[DFT-r2SCAN] FeF2 (space group Pa-3): maximum local spin moment = 3.728 μ_B; vs experiment: FeF2 (rutile, P42/mnm): ordered moment = 3.93 μB (single crystal, for Fe, high-energy nonresonant magnetic x-ray diffraction)
[DFT-HSE06] CeSF (space group P4/nmm), (001) surface plane, 13.8 Å film (remark: doubtful: the cells may be in different spin or electronic states, so their differences needn't come from the stated change): maximum local spin moment = 0.958 μ_B
[r2SCAN+rVV10] FeRuTiGe (space group F-43m), (110) surface plane, 6.2 Å film (remark: doubtful): maximum local spin moment = 2.459 μ_B
[TASK] CrSeBr (space group Pmmn): maximum local spin moment = 3.486 μ_B
[DFT-r2SCAN] GaNiLa2O6 (space group C2/m): maximum local spin moment = 0.914 μ_B
[DFT-r2SCAN] CoFeTi2Sb2 (space group R3m), (11-20) surface plane, 4.1 Å film (remark: doubtful): maximum local spin moment = 2.385 μ_B
[DFT-PBEsol] UBaSi2O8 (space group Cmcm), neutral interstitial H atom (H_i), 24-atom cell (remark: doubtful: differences from other cells or methods may come from unequal k-meshes, smearings or other settings): maximum local spin moment = 0.594 μ_B
[HLE16] CoSb2O6 (space group P-31m), (10-10) surface, 9.0 Å film (remark: not the ground state): maximum local spin moment = 2.641 μ_B
[DFT-PBEsol] SrMn2F6 (space group C2/m) (remark: not the ground state): maximum local spin moment = 4.273 μ_B
[DFT-r2SCAN] wurtzite BeO (space group P63mc), Pt substituting for Be, 1 in 18 (remark: doubtful: two programs disagree under PBEsol): maximum local spin moment = 1.265 μ_B
[DFT-PBEsol] VCsS2O8 (space group P-3): maximum local spin moment = 1.619 μ_B
[DFT-PBEsol] CoSrAsO6 (space group P312): maximum local spin moment = 1.156 μ_B
[DFT-PBEsol] RuLa2CaO6 (space group P21/c): maximum local spin moment = 1.197 μ_B
[DFT-PBEsol] L12 Ni3Mn: maximum local spin moment = 3.049 μ_B; vs experiment: ordered moment = 3.15 μB (for Mn, atomically ordered alloy, approximate value)
[optB88-vdW] NiSe2O5 (space group C2/c): maximum local spin moment = 1.560 μ_B
[DFT-r2SCAN] GaNiTlF6 (space group P312): maximum local spin moment = 1.756 μ_B